L21 Co2FeGa by HSEsol → a-axis lattice constant 5.655 Å; vs experiment: a = 5.751 Å (powder X-ray diffraction)
Cl5KPb2 in P2_1/c by optB88-vdW (remark: it relaxed far from the starting structure) → a-axis lattice constant 8.844 Å, unit cell dimension b 7.932 Å, unit-cell parameter c 12.525 Å, angle between the a and c axes 90.03 deg
BN in F-43m by rev-vdW-DF2 → a-axis lattice constant 3.619 Å; vs experiment: a = 3.616 Å (zincblende, X-ray powder diffraction)
BiNbO4 in Pnna by revPBE → a-axis lattice constant 5.881 Å, unit cell dimension b 11.903 Å, unit-cell parameter c 5.134 Å; vs experiment: a = 5.683, b = 11.717, c = 4.985 Å (diffraction, on the paper's own axes)
NbF5 in C2/m by BEEF-vdW → a-axis lattice constant 9.822 Å, unit cell dimension b 14.688 Å, unit-cell parameter c 5.295 Å, angle between the a and c axes 94.58 deg; vs experiment: a = 9.627, b = 14.456, c = 5.128 Å (293 K, powder XRD, on the paper's own axes)
ClHg in I4/mmm by DFT-HSE06 → a-axis lattice constant 4.724 Å, unit-cell parameter c 11.021 Å; vs experiment: a = 4.478, c = 10.91 Å (calomel, tetragonal)
CSTi2 MAX phase by r²SCAN+rVV10 → a-axis lattice constant 3.195 Å, unit-cell parameter c 11.199 Å; vs experiment: a = 3.208, c = 11.21 Å (powder, 298 K, synchrotron X-ray diffraction)
Nd2O7Zr2 in Fd-3m by r²SCANh → a-axis lattice constant 10.691 Å; vs experiment: a = 10.684 Å (diffraction)
cubic BAs in F-43m by rVV10 → a-axis lattice constant 4.837 Å; vs experiment: a = 4.777 Å (cubic, 298 K)
cubic O3Sb2 by RPBE (remark: it relaxed far from the starting structure) → a-axis lattice constant 13.162 Å; vs experiment: a = 11.152 Å (senarmontite, cubic, 299 K)
Sc5Pb3 in P63/mcm by DFT-r2SCAN → a-axis lattice constant 8.509 Å, unit-cell parameter c 6.188 Å; vs experiment: a = 8.467, c = 6.158 Å (diffraction)
B1 HfN by OFR2 → a-axis lattice constant 4.514 Å; vs experiment: a = 4.521 Å (rocksalt, diffraction)
H3NaO6Se2 in P2_1/c by DFT-PBE → a-axis lattice constant 5.890 Å, unit cell dimension b 5.153 Å, unit-cell parameter c 11.725 Å, angle between the a and c axes 117.67 deg
AgGaTe2 in I-42d by r²SCAN+D4 → a-axis lattice constant 6.337 Å, unit-cell parameter c 12.060 Å; vs experiment: a = 6.301, c = 11.96 Å (chalcopyrite, 298 K)
Cd2SnO4 in Pbam by vdW-DF2 → a-axis lattice constant 5.740 Å, unit cell dimension b 10.331 Å, unit-cell parameter c 3.303 Å; vs experiment: a = 5.546, b = 9.888, c = 3.193 Å (diffraction, on the paper's own axes)
rhombohedral BiFeO3 in R3c by BEEF-vdW → a-axis lattice constant 5.655 Å, unit-cell parameter c 14.127 Å; vs experiment: a = 5.578, c = 13.865 Å (powder XRD)
Heusler Ni2TiGa in Fm-3m by DFT-r2SCAN → a-axis lattice constant 5.833 Å; vs experiment: a = 5.88 Å (diffraction)
L12 Fe3Pt by revPBE → a-axis lattice constant 3.765 Å; vs experiment: a = 3.87 Å (diffraction)
L12 Au3Pd by DFT-HSE06 → a-axis lattice constant 4.071 Å
CoGa3 in P42/mnm by rVV10 → a-axis lattice constant 6.315 Å, unit-cell parameter c 6.546 Å; vs experiment: a = 6.242, c = 6.441 Å (powder X-ray diffraction with Si internal standard)
hexagonal close-packed Os by OFR2 → a-axis lattice constant 2.730 Å, unit-cell parameter c 4.310 Å; vs experiment: a = 2.734, c = 4.32 Å (powder X-ray diffraction)
alpha-Li2O by r²SCAN+D4 → a-axis lattice constant 4.560 Å; vs experiment: a = 4.628 Å (antifluorite)
L21 GeRu2Ti by DFT-PBE → a-axis lattice constant 6.081 Å; vs experiment: a = 6.034 Å (polycrystal, 300 K, powder X-ray diffraction)
CdCsSe3Sm in Cmcm by rev-vdW-DF2 → a-axis lattice constant 4.312 Å, unit cell dimension b 15.819 Å, unit-cell parameter c 11.212 Å; vs experiment: a = 4.3, b = 15.779, c = 11.201 Å (153 K, diffraction, on the paper's own axes)
Bi2Ca in Cmcm by DFT-PBE → a-axis lattice constant 4.811 Å, unit cell dimension b 17.138 Å, unit-cell parameter c 4.585 Å; vs experiment: a = 4.696, b = 17.081, c = 4.611 Å (orthorhombic ZrSi2 type, 300 K, powder XRD, on the paper's own axes)
C15 HfZn2 in Fd-3m by revPBE+D3 → a-axis lattice constant 7.220 Å; vs experiment: a = 7.32 Å (diffraction)
Hg3Te4Tl2 in C2/c by DFT-r2SCAN → a-axis lattice constant 13.034 Å, unit cell dimension b 7.421 Å, unit-cell parameter c 14.250 Å, angle between the a and c axes 117.24 deg
CCs2O3 in P2_1/c by r²SCAN0 → a-axis lattice constant 6.081 Å, unit cell dimension b 10.056 Å, unit-cell parameter c 8.292 Å, angle between the a and c axes 97.07 deg
hexagonal Si2V by revTPSS → a-axis lattice constant 4.517 Å, unit-cell parameter c 6.325 Å; vs experiment: a = 4.56, c = 6.36 Å (C40)
niter (KNO3) by revPBE → a-axis lattice constant 7.073 Å, unit cell dimension b 5.635 Å, unit-cell parameter c 9.482 Å; vs experiment: a = 6.431, b = 5.414, c = 9.166 Å (298 K, diffraction, on the paper's own axes)
V2CAs in P63/mmc by revPBE+D3 → a-axis lattice constant 3.043 Å, unit-cell parameter c 11.228 Å; vs experiment: a = 3.113 Å (powder, X-ray diffraction)
CuMg2 in Fddd by DFT-r2SCAN → a-axis lattice constant 5.219 Å, unit cell dimension b 8.943 Å, unit-cell parameter c 18.151 Å; vs experiment: a = 5.29, c = 18.33 Å (on the paper's own axes)